How well do first-principles methods describe matlockite-type SrFBr (P4/nmm)?

Lattice constant c. Calculations give 7.56 Å with PBE, 7.288 Å with PBEsol and 7.383 Å with r²SCAN. Measurements give 7.337 Å (PbFCl type).

C11. Calculations give 82.95 GPa with PET-OMAD-S (machine-learned potential), 83.84 GPa with PBEsol and 84.6 GPa with r²SCAN. Measurements give 88.7 GPa.

C13. Calculations give 33.7 GPa with r²SCAN, 36.13 GPa with PBEsol and 33.29 GPa with PET-OMAD-S (machine-learned potential). Experiment gives 35 GPa.

C33. Calculations give 45.66 GPa with PET-OMAD-S (machine-learned potential), 42.7 GPa with r²SCAN and 51.44 GPa with PBEsol. Measurements give 53.3 GPa.

Bulk modulus. Calculations give 48 GPa with r2SCAN+rVV10, 45.8 GPa with PBEsol, 42.85 GPa with PET-OMAD-S (machine-learned potential) and 42 GPa with r²SCAN. In the lab it is 52 GPa and 51 GPa.

Lattice constant a. Calculations give 4.185 Å with PBEsol, 4.232 Å with PBE and 4.225 Å with r²SCAN. Measurements give 4.218 Å (PbFCl type).